compound	symmetry	case	measured	method	volume [Å3/atom]
Al₂In₂PbSrTe₈	No. 89	-	-	DFT-r2SCAN	35
Zn₂HgBeS₃Se	No. 8	-	-	PET-OMat-S (machine-learned potential)	21
HgK₂Rb₂P₂	No. 166	-	-	DFT-PBEsol	37
MgZn5S4Te2	R3	-	-	PET-OMat-S (machine-learned potential)	24
Pd₂Cu₃Rh	No. 123	-	-	DFT-r2SCAN	13
Ni₄PdPt₃	No. 25	-	-	EAM (force field)	13
PdNa₂O₃	No. 12	-	-	MACE-MPA-0 (machine-learned potential)	12
InB₄P₃Sb₂	No. 160	-	-	rev-vdW-DF2	17
TaMoAsP	Imm2	-	-	optPBE-vdW	16
Cr₄ScC₄	No. 87	-	-	DFT-PBEsol	10
C₁₀H₂₂MnN₄O₁₆P₄	No. 2	-	volume 9.59 Å³/atom (291 K, diffraction)	r²SCAN+rVV10	9
COS	R3m	at 2 GPa	-	r²SCAN+D3(BJ)	18
Ir₂Ta	No. 65	-	-	DFT-PBEsol	15
TaSe₅	No. 63	4.5 GPa	-	r²SCAN+D3(BJ)-ATM	22
ZrSi2	Cmcm	-	volume 16.79 Å³/atom (diffraction)	HSE12s+SOC	17
CdPt₅	No. 65	-	-	DFT-r2SCAN	16
ordered Sn₀.₂₅Ge₀.₇₅S₀.₂₅Se₀.₇₅	No. 107	-	-	DFT-r2SCAN	24
ordered Mg₀.₂Cd₀.₄Hg₀.₄Te	No. 44	-	-	DFT-HSE06	35
Mg₄CsPAs₂	No. 123	-	-	MACE-MPA-0 (machine-learned potential)	27
Cu₃NiCo	No. 44	-	-	EAM (force field)	12
PtCr₂WC	No. 123	(001) in-plane biaxial strain of +1%	-	DFT-HSE06	13
Pd₃CoTi₈	No. 123	(110) in-plane biaxial strain of +3%	-	DFT-PBEsol	16
BTe	Fmm2	-	-	r²SCAN+D4	21
Sc2Ge2O7	Fd-3m	-	-	MACE-MPA-0 (machine-learned potential)	10
Ga₅FeTa	No. 123	-	-	SOGGA	15
W2V2STe7	P3m1	-	-	rev-vdW-DF2	24
epsilon-InAu₃	-	-	volume 17.98 Å³/atom (diffraction)	BEEF-vdW	20
AgY₂Mg	No. 119	-	-	DFT-r2SCAN	26
ordered Ga₀.₂Al₀.₈P₀.₂Sb₀.₈	No. 160	-	-	DFT-PBEsol	27
ordered Hg₀.₄Cd₀.₆Se	No. 160	-	-	Stillinger-Weber (force field)	28
C4H11NO2Te	Pmn21	at 6 GPa	-	r²SCAN+D3(BJ)	7
Al₃InN₃Sb	No. 156	-	-	rev-vdW-DF2	15